| Formula | Symmetry | experiment | Method | Volume [Å^3/atom] |
|---|---|---|---|---|
| Rb3SbTe4 | P1, triclinic | - | r²SCAN+rVV10 | 40.6 |
| intermetallic CsPd2Pb | P4/nmm, tetragonal | - | r²SCAN+rVV10 | 33.1 |
| sodium hafnium oxide (Na2HfO3) | C2/m, monoclinic | - | DFT-r2SCAN | 12.2 |
| NaLaTi2O6 | Cmcm | - | DFT-r2SCAN | 12.2 |
| LaClF2 | Cmcm | - | DFT-r2SCAN | 18.8 |
| lanthanum copper germanide (La3Cu4Ge4) | Immm, orthorhombic | - | DFT-r2SCAN | 19.8 |
| lanthanum terbium nickel silicide (LaTbNi2Si4) | Amm2, orthorhombic | - | DFT-r2SCAN | 17.1 |
| potassium copper scandium chloride (K2CuScCl6) | R3, rhombohedral | - | rev-vdW-DF2 | 25.8 |
| Ba3(BO3)P | P63/mmc, hexagonal | volume 22.13 Å³/atom (diffraction) | r²SCAN+rVV10 | 22.0 |
| potassium molybdenum selenide (KMo3Se3) | P63/m, hexagonal | - | DFT-PBE | 24.2 |
| SnOBr2 | C2/m | - | r²SCAN+rVV10 | 24.1 |
| Ga2TeS2 | I41md | - | HSE06+D3 | 24.5 |
| potassium copper arsenide (K3Cu3As2) | R-3m, rhombohedral | - | r²SCAN+rVV10 | 23.8 |
| RhBO3 | R-3c, rhombohedral | - | r²SCAN+rVV10 | 8.9 |
| ordered AlAs0.8P0.2 | Cmc21, orthorhombic | - | DFT-r2SCAN | 22.4 |
| LaRh | Cmcm | - | DFT-r2SCAN | 23.6 |
| Y2Ir2Al | Immm | - | DFT-PBEsol | 19.7 |
| corundum-type In2O3 | - | volume 12.61 Å³/atom (diffraction) | DFT-r2SCAN | 12.8 |
| scandium zirconium fluoride (ScZrF7) | Cmmm, orthorhombic | - | DFT-r2SCAN | 13.9 |
| lanthanum scandium antimonide (La3ScSb2) | P-4m2, tetragonal | - | r²SCAN+rVV10 | 31.2 |
| elpasolite Rb2NaAlF6 | Fm-3m | - | DFT-r2SCAN | 14.2 |
| cesium zinc hydride (Cs2ZnH4) | Pnma, orthorhombic | - | DFT-r2SCAN | 21.4 |
| dysprosium zirconium antimonide (DyZrSb) | I4/mmm, tetragonal | - | r²SCAN+rVV10 | 25.0 |
| LiReO2F4 | P-421m, tetragonal | - | r²SCAN+rVV10 | 11.8 |